DFT results

[PBEsol] Ge5C3 (space group Cm, monoclinic) (remark: without LO-TO splitting): top optical phonon = 976 cm-1
[HSE06] ScGeIO6 (space group P312, trigonal), on the lattice of ScPbIO6 (remark: without LO-TO splitting): top optical phonon = 677 cm-1
[PET-OMAD-S (machine-learned potential)] AlGaIn2Sb4 (space group Amm2, orthorhombic) (remark: without LO-TO splitting): top optical phonon = 295 cm-1
[r²SCAN+rVV10] SnHf2S3Se3 (space group R3, rhombohedral), on the lattice of Hf2TiS3Se3 (remark: without LO-TO splitting): top optical phonon = 333 cm-1
[HISS] Cu2RhAu (space group P4/mmm, tetragonal) (remark: doubtful: it relaxed to a cell whose proportions differ from the given one's by over 8%; without LO-TO splitting): top optical phonon = 231 cm-1
[r2SCAN] trigonal BaSi2, at 0.5 GPa (remark: without LO-TO splitting): top optical phonon = 409 cm-1; vs experiment: BaSi2 (orthorhombic, Pnma): highest zone-centre phonon = 486 cm⁻¹ (film, Raman microscopy)
[r2SCAN] Bi2MgSrCs2 (space group P-4m2, tetragonal) (remark: without LO-TO splitting): top optical phonon = 177 cm-1
[PBEsol] Hg2Mg2Se3Te (space group P-4m2), +0.8% biaxial strain in the (100) plane (remark: without LO-TO splitting): top optical phonon = 286 cm-1
[Stillinger-Weber (force field)] Zn3Hg2CdS6 (space group P3m1, trigonal) (remark: without LO-TO splitting): top optical phonon = 451 cm-1
[PBEsol] SrMgCu2Ga2 (space group P-3m1) (remark: without LO-TO splitting): top optical phonon = 269 cm-1
[PBEsol] CdPd7 (space group Fm-3m, cubic), +2.4% uniaxial strain along [110] (remark: without LO-TO splitting): top optical phonon = 229 cm-1
[PBEsol] ZrVCN (space group R-3m, rhombohedral) (remark: without LO-TO splitting): top optical phonon = 645 cm-1
[HSE06] Cs2Ba2BiSb (space group P-4m2) (remark: without LO-TO splitting): top optical phonon = 102 cm-1
[r²SCAN+D3(BJ)] TiSn2Se4Te2 (space group C2/m, monoclinic) (remark: without LO-TO splitting): top optical phonon = 253 cm-1
[r2SCAN] Ga2CuIr2CoTi2 (space group P-4m2, tetragonal) (remark: without LO-TO splitting): top optical phonon = 297 cm-1
[SevenNet-l3i5 (machine-learned potential)] Sn4GeS5 (space group I4, tetragonal) (remark: without LO-TO splitting): top optical phonon = 209 cm-1